Simulation summary

[DFT-HSE06] orthorhombic SnAu3Sb2 (Fmmm): near-Fermi-level density of states (DOS, window half-width ≈ 0.4 eV) = 0.340 states/eV per atom
[r2SCAN+SOC] (100) tetragonal AuZr8 surface (I4/mmm), slab thickness = 19.1 Å (remark: doubtful: it includes the strain energy of another functional's geometry): specific surface energy = 1.79 J/m²
[DFT-r2SCAN] Sc4Sb2PS (P2/m), neutral Sb-on-S antisite, 32-atom cell, from the pure elements: formation energy E_f = 2.32 eV
[DFT-r2SCAN] monoclinic AlSc2Y3N6 (Cm), point defect P_N (next to 2 Al and 4 Y), 8.33% P substitution: unit-cell parameter a = 15.12 angstrom, lattice constant b = 3.314 angstrom, cell parameter along the c axis = 6.612 angstrom, ⟨d⟩ from the doped site to its 6 NNs = 2.595 angstrom, relative change in volume per atom = 6.352 %
[DFT-r2SCAN] orthorhombic NbAsSe (Immm): computed VBM–CBM gap = 0.00 eV
[DFT-HSE06] (010) monoclinic B3NPAs surface (Cm), slab thickness = 7.4 Å: E_vac − E_CBM = 4.02 eV
[MACE-MPA-0 (machine-learned potential)] monoclinic GaCu2Y2 (C2/c): bulk modulus B = 73 GPa
[DFT-r2SCAN] tetragonal CuAg2PTe4 (I-4), point defect Cd_Ag (site 2 of 2), sublattice concentration 1/8: ΔE_sub = -0.34 eV
[DFT-r2SCAN] (100) monoclinic ZnSeF surface (C2), slab thickness = 6.8 Å: E_vac − E_CBM = 5.29 eV
[sX-LDA] cubic HfGe (Fm-3m): near-Fermi-level density of states (DOS, window half-width ≈ 0.4 eV) = 0.218 states/eV per atom
[DFT (LDA)] (010) orthorhombic AuKSe surface (Cmcm), slab thickness = 12.2 Å: computed VBM–CBM gap = 1.78 eV
[N12] tetragonal NiC4N6 (P4_2/mnm), point defect Sb_Ni, sublattice concentration 1/4 (remark: doubtful: it includes the strain energy of another functional's geometry): ΔE_sub = 0.67 eV
[DFT-PBEsol] tetragonal Pt3Fe (P4/mmm), point defect Ti_Pt (site 2 of 2), sublattice concentration 1/24: unit-cell parameter a = 3.864 angstrom, cell parameter along the c axis = 3.828 angstrom, ⟨d⟩ from the doped site to its 12 NNs = 2.703 angstrom, relative change in volume per atom = -0.186 %
[DFT-HSE06] (110) monoclinic Al6Pd5 surface (C2/m), slab thickness = 11.0 Å: near-Fermi-level density of states (DOS, window half-width ≈ 0.2 eV) = 0.350 states/eV per atom
[DFT-PBEsol] LiLaGe2 (Pnma), As substituting for Ge (4-fold site), 1 in 16: near-Fermi-level density of states (DOS, window half-width ≈ 0.4 eV) = 0.320 states/eV per atom
[DFT-PBEsol] trigonal Co2HfP2 (P-3m1): volume per atom = 13.5 A^3/atom
[DFT-r2SCAN] rhombohedral Ni9Ta2Y (R-3m), neutral point defect V_Ta, 36-atom simulation cell: mean outward NN displacement Δr around the defect = -0.013 angstrom, largest displacement of a host atom = 0.221 angstrom
[DFT-PBEsol] Cs2MoF6 (P-3m1), neutral H interstitial, 27-atom cell: near-Fermi-level density of states (DOS, window half-width ≈ 0.4 eV) = 0.359 states/eV per atom, spin polarisation in the vicinity of the Fermi level = 100 %, net magnetic moment of the simulation cell (spin only) = 7 μB, maximum local spin moment = 1.450 μB
[DFT (LDA)] orthorhombic InTa7 (Cmmm), point defect Hg_In, 25% Hg substitution: near-Fermi-level density of states (DOS, window half-width ≈ 0.4 eV) = 0.839 states/eV per atom
[SevenNet-0 (machine-learned potential)] rhombohedral Y2MgGeO6 (R-3): Hill shear modulus = 63.92 GPa, isotropic Young's modulus in the Voigt–Reuss–Hill (VRH) scheme = 165.4 GPa, elastic stiffness coefficient c11 = 262.6 GPa, elastic stiffness coefficient c12 = 118.2 GPa, elastic stiffness coefficient c13 = 57.98 GPa, elastic stiffness coefficient c33 = 224.3 GPa
[DFT (LDA)] HfTa4VC4 (P2/m), neutral Ta vacancy (site 1 of 2), 30-atom cell, from the pure elements (remark: doubtful: it includes the strain energy of another functional's geometry): formation energy E_f = 6.04 eV
[DFT-HSE06] fergusonite NbGdO4, point defect H_O (4-fold site), 12.5% H substitution: computed widest gap in the density of states around E_F = 3.144 eV, computed electronic gap between occupied and empty levels = 1.721 eV, net magnetic moment of the simulation cell (spin only) = 13 μB, maximum local spin moment = 6.924 μB; vs expt.: undoped NbGdO4 (monoclinic fergusonite, C2/c): band gap 4.93 eV (powder, UV-vis diffuse reflectance)
[DFT-HSE06] hexagonal Zr3O (P6_322), point defect Zn_Zr, sublattice concentration 1/18: near-Fermi-level density of states (DOS, window half-width ≈ 0.4 eV) = 0.449 states/eV per atom
[DFT-HSE06] tetragonal CoRuSc6 (I4/mmm) (remark: doubtful: it includes the strain energy of another functional's geometry): formation energy per atom = -0.32 eV atom⁻¹
[PET-OMat-S (machine-learned potential)] orthorhombic Ru2Co3Ir4 (Imm2): volume per atom = 13.2 A^3/atom
[DFT-PBEsol] tetragonal Ni3PtSr2Sb4 (P-4m2), neutral point defect Sb_Ni (5-fold site), 30-atom simulation cell: near-Fermi-level density of states (DOS, window half-width ≈ 0.4 eV) = 0.456 states/eV per atom
[DFT-PBEsol] (100) monoclinic Co7Ge3 surface (C2/m), slab thickness = 12.0 Å: near-Fermi-level density of states (DOS, window half-width ≈ 0.2 eV) = 1.017 states/eV per atom, spin polarisation in the vicinity of the Fermi level = -41.83 %, maximum local spin moment = 1.553 μB
[DFT-r2SCAN] (001) tetragonal Sc5CN4 surface (I4/m), slab thickness = 9.0 Å: near-Fermi-level density of states (DOS, window half-width ≈ 0.2 eV) = 0.424 states/eV per atom
[WC] Na4CdAs2 (R-3m), neutral Na vacancy (9-fold site), 28-atom cell: computed widest gap in the density of states around E_F = 0.445 eV, computed electronic gap between occupied and empty levels = 0.000 eV
[HSEsol] RhCoCu2Al6 (P3m1): near-Fermi-level density of states (DOS, window half-width ≈ 0.4 eV) = 0.249 states/eV per atom
[DFT-r2SCAN] HfTiBr6 (P-31m), neutral Br vacancy, 24-atom cell: near-Fermi-level density of states (DOS, window half-width ≈ 0.4 eV) = 0.307 states/eV per atom, spin polarisation in the vicinity of the Fermi level = 27.11 %, net magnetic moment of the simulation cell (spin only) = 2.998 μB, maximum local spin moment = 1.268 μB
[DFT-PBEsol] Fe6ZrGe4 (R-3m) (remark: not the ground state): volume per atom = 12.7 A^3/atom